DFT results

Al$_{4}$PAsSb$_{2}$ (Pmm2) | PET-OMat-S (machine-learned potential) | enthalpy of formation: -0.30 eV/atom
Hg2PbTeSSe (P21) | DFT (r2SCAN) | average high-frequency dielectric constant: 9.565 | direction-averaged n(0): 3.093
La$_{3}$YS$_{6}$ (P3m1), -1.5% (11-20) biaxial strain | r2SCAN50 | theoretical E$_{g}$ (direct): 5.438 eV
AgBiOTe (Cmme), at 1.5 GPa | hybrid DFT (HSE06) (remark: without LO-TO splitting) | highest optical phonon frequency at Γ: 398 1/cm
Ga3AlP3Sb (R3m), on the lattice of Ga3AlAs3Sb | DFT (r2SCAN) | ⟨d$_{NN}$⟩: 2.452 Å | average of the 4 shortest interatomic distances from the P site: 2.469 Å
TaNbMo8 (Cmmm), +1% biaxial strain in the (001) plane | hybrid DFT (HSE06) | V/N: 16.0 Å^3/atom
LaYCo (Immm), +1.6% uniaxial strain along [100] | r2SCAN+rVV10 | V/N: 25.7 Å^3/atom
SnBiO$_{2}$Cl (I4mm) | r2SCAN+rVV10 (remark: without LO-TO splitting) | highest optical phonon frequency at Γ: 447 1/cm
Au$_{3}$Al$_{2}$ (I4/mmm) | DFT (LDA) | density of states N(E) averaged over approximately E$_{F}$ ± 0.2 eV: 0.261 states/eV per atom
Na$_{3}$CuAgAuC$_{6}$ (Cm) | PET-MAD-S 1.6 (machine-learned potential) | polycrystalline shear wave velocity: 2.365 km/s | Debye temperature (elastic): 301.6 K
Hf$_{2}$TiSe$_{4}$Te$_{2}$ (P3m1) | HSE06+D3(BJ) | density of states N(E) averaged over approximately E$_{F}$ ± 0.2 eV: 0.140 states/eV per atom
KICl$_{2}$ (potassium dichloroiodate) (P6$_{3}$/mmc) | r2SCAN+SOC | m$_{e}$*: 0.92 m_e
RuIr$_{3}$ (Pm-3m) | HSE12 | density of states N(E) averaged over approximately E$_{F}$ ± 0.2 eV: 0.554 states/eV per atom | average Fermi velocity: 8.418 10⁵ m/s
La2CuAl3 (Cm) | vdW-DF3-opt2 | enthalpy of formation: -0.44 eV/atom
SrTe (P63/mmc) | evGW@r2SCAN | theoretical VBM–CBM gap: 3.66 eV [measured: SrTe (Fm-3m): smallest direct gap = 3.6 eV (optical spectroscopy)]
LaGa$_{2}$ (Fd-3m) | AM05 | density of states N(E) averaged over approximately E$_{F}$ ± 0.2 eV: 0.583 states/eV per atom
δ-AuSn (P63/mmc) | DFT-PBEsol (remark: without LO-TO splitting) | highest optical phonon frequency at Γ: 163 1/cm
Rb$_{3}$NbSe$_{4}$ (I-43m) | PET-OMat-S (machine-learned potential) | lowest zone-center optical phonon frequency (negative if imaginary): 34.74 1/cm
CoHgC$_{4}$N$_{4}$Se$_{3}$S (P1) | r2SCANh | largest single-site spin moment (m$_{max}$): 2.560 μ_B
ScSb2Se2S2Br (C2/m), -1% uniaxial strain along [010] | HSE06+D3(BJ) | lowest zone-center optical phonon frequency (negative if imaginary): 53.79 1/cm
Ca$_{3}$Mg$_{2}$Cu$_{2}$As$_{4}$ (P-3m1) | HLE17 | directionally averaged hole effective mass (harmonic mean): 0.185 m_e
AlInGa2As3Sb (Amm2), under biaxial strain of +1.5% in the (001) plane | PET-MAD-S 1.6 (machine-learned potential) | lowest zone-center optical phonon frequency (negative if imaginary): 41.16 1/cm
Mg$_{2}$Ge$_{2}$As$_{3}$P (C2) | DFT (r2SCAN) | ρ: 3.899 g/cc | ⟨d$_{NN}$⟩: 2.427 Å | lattice parameter a: 12.42 Å | cell length b: 5.927 Å | length of lattice vector c: 5.885 Å | β angle of the conventional unit cell: 117.8 deg
BaSrZn$_{2}$SiGe (P3m1) | r2SCAN+SOC | density of states N(E) averaged over approximately E$_{F}$ ± 0.2 eV: 0.213 states/eV per atom